With N12-SX, we obtain for As$_2$Se$_3$ (arsenic triselenide) (R$\bar{3}$m) (+1.2% (0001) biaxial strain) a computed band-gap energy of 0.75 eV. In the lab, unstrained As2Se3 (amorphous) shows an optical gap of 1.7 eV (optical absorption edge).

With PET-OMat-S (machine-learned potential), we obtain for Ca$_2$In$_3$GaTe$_8$ (Pm) (remark: without LO-TO splitting) an ω$_{max}$(Γ) of 204 cm-1.

Calculations on Pd3PtAg2S6 (P-3m1) (at 16 GPa) with PET-OMat-S (machine-learned potential) yield a cell volume per atom of 15.9 Å^3/atom.

With v2-sregTM, we obtain for Ca$_3$InO (Pm$\bar{3}$m) a near-Fermi-level density of states (DOS, window half-width ≈ 0.2 eV) of 0.671 states/eV per atom.

With r²SCAN, we obtain for K2ZrRuO6 (Fm-3m) a room-temperature resistivity of 16.0 μΩ cm.

Calculations on Cu2Bi2O2SSe (P4mm) (-2.4% uniaxial strain along [001]) with r2SCAN+D4 yield a computed direct band gap of 0.778 eV. Measurements on unstrained BiCuOS0.5Se0.5 (alloy, P4/nmm) find a band gap of 0.89 eV (infrared diffuse reflectance).

Calculations on BaSi$_2$ (barium disilicide) (P6/mmm) (-3% (11$\bar{2}$0) biaxial strain) with r²SCAN yield a near-Fermi-level density of states (DOS, window half-width ≈ 0.2 eV) of 0.537 states/eV per atom, a mean Fermi velocity ⟨v$_F$⟩ of 5.778 10⁵ m/s and a half-trace of the in-plane stress tensor (compression negative) of -3.500 GPa.

With SevenNet-0+D3(BJ) (machine-learned potential), we obtain for Rb2AuBr (R-3m) (remark: doubtful: it relaxed to a cell whose proportions differ from the given one's by over 8%) a formation energy per atom of -1.07 eV/atom.

Calculations on MgAl2Te4 (I-4) with DD-RSH-CAM yield a computed band-gap energy of 3.25 eV.

With r²SCAN, we obtain for ScCo$_3$C (Pm$\bar{3}$m) (remark: without LO-TO splitting) an ω$_{max}$(Γ) of 587 cm-1.

Calculations on CdHg$_3$SSe$_2$Te (Cm) with HSE yield a formation energy per atom of -0.39 eV/atom.

With RPA@r2SCAN, we obtain for Ca$_2$PH (P$\bar{3}$m1) a formation energy per atom of -0.71 eV/atom.